Computed values

We ran HSE06@PBE on the (11-20) wurtzite gallium(III) antimonide surface (P6$_{3}$mc) (8.6 Å thick film) and found that its ionization potential is 5.02 eV. As measured, GaSb (F-43m) has an ionisation energy of 4.76 eV.
When a sheet of InS (P63/mmc) (2 layers) is calculated with HSE06@PBE, the ionization potential is 6.57 eV.
We ran PBE+D3(BJ) on the (0001) hexagonal germanium(IV) oxide surface (9.6 Å thick film) and found that its ionization potential is 8.24 eV.
We ran HSE06 on the (110) CsCl-type caesium iodide surface (Pm-3m) (13.2 Å thick film) and found that its ionization potential is 5.64 eV. Experimentally, CsI (Pm-3m) has an ionisation energy of 6.45 eV (photoelectric threshold).
When the (11-20) surface of PbCdSnTe3 (P3m1) (6.6 Å film) is calculated with AM05 (remark: doubtful: the cell's symmetry or starting geometry may have kept it from a lower structure), the ionization potential is 4.61 eV.
When the (110) surface of CsKSe (F-43m) (5.7 Å film) is calculated with revTPSS, the ionization potential is 3.12 eV.
When the (100) Ba$_{2}$PbAs$_{2}$ surface (Cmc2$_{1}$) (8.9 Å thick film) is calculated with PBEsol+D3, the ionization potential is 3.05 eV.
We ran PBE0@PBE on the (010) YIn$_{2}$N$_{3}$ surface (Immm) (7.2 Å thick film) and found that its ionization potential is 5.01 eV.
We ran r2SCAN+rVV10 on the (110) niobium iron antimonide half-Heusler surface (4.2 Å thick film) (remark: doubtful) and found that its ionization potential is 4.21 eV.
When the (100) surface of Ga2AlPAs2 (I-4m2) (4.0 Å film) is calculated with PBEsol, the ionization potential is 5.43 eV.
When the (010) CsGeBr$_{2}$Cl surface (Cm) (12.0 Å thick film) is calculated with r2SCAN, the ionization potential is 5.99 eV.
When a neutral Se vacancy (next to 2 Bi and 1 Sc) in a sheet of ScBiSSeTe (20-atom cell) is calculated with PBEsol (remark: doubtful), the ionization potential is 5.04 eV.
When a 2D form of orthorhombic germanium(II) sulfide (4-layer) is calculated with LDA, the ionization potential is 4.84 eV. In experiments on GeS (orthorhombic (GeS-type, Pnma)), the ionisation energy is 5.7 eV (photoemission).
When a sheet of 3R-MoS2 (R3m) (2 layers) is calculated with LDA (remark: doubtful), the ionization potential is 5.55 eV. Experiment gives MoS2 (2H monolayer, P63/mmc) an ionisation energy of 6.02 eV (monolayer, UPS).
When a 2D form of PtSSe (P3m1) (1 ML) is calculated with PBEsol (remark: doubtful), the ionization potential is 5.56 eV.
When a 2D form of β-gallium monosulfide (2-layer) is calculated with PBE0@PBE, the ionization potential is 6.81 eV. Experiment gives GaS (P63/mmc) an ionisation energy of 6.5 eV.
We ran PBE on the (100) ordered ZnS$_{0.8}$Te$_{0.2}$ surface (I-4m2) (7.9 Å thick film) and found that its ionization potential is 5.09 eV.
We ran rev-vdW-DF2 on a 2D form of diantimony trisulfide (P-3m1) (2-layer) and found that its ionization potential is 5.84 eV.
We ran PBEsol on the (100) surface of ZrTiO4 (Pmn21) (7.8 Å film) and found that its ionization potential is 7.38 eV.
We ran r2SCAN+rVV10 on a 2D form of ordered Sn$_{0.5}$Ge$_{0.5}$Se (Pmc2$_{1}$) (1 ML) (remark: doubtful) and found that its ionization potential is 4.88 eV.
We ran RPBE on the (11-20) ordered Sr$_{0.5}$Ca$_{0.5}$Br$_{2}$ surface (R-3m) (5.2 Å thick film) and found that its ionization potential is 6.15 eV.
When a 2D form of HfSSe (P3m1) (3-layer) is calculated with PBE+D3(BJ) (remark: doubtful), the ionization potential is 5.72 eV.
We ran r2SCAN on the (100) WHfO$_{4}$ surface (Pmn2$_{1}$) (9.1 Å thick film) and found that its ionization potential is 2.78 eV.
When the (110) surface of zinc-blende CdS (F-43m) (10.5 Å film) is calculated with PBE, the ionization potential is 5.96 eV. In experiments on CdS (phase not stated), the ionisation energy is 6.7 eV (single crystal, (110) face, 1x1 surface).